Simulation summary

At the HSE06+D3(BJ) level, C₁₄H₁₆Ag₂N₆O₈ (P1̄) shows a volume of 10.1 Å³ per atom. When it is measured, the volume is 9.93 Å³/atom (173 K, diffraction).

According to rVV10, C8H4As2 (P21/c) has a shortest distance from As to its first shell of neighbours of 1.722 Å and a longest distance from As to its first shell of neighbours of 1.722 Å.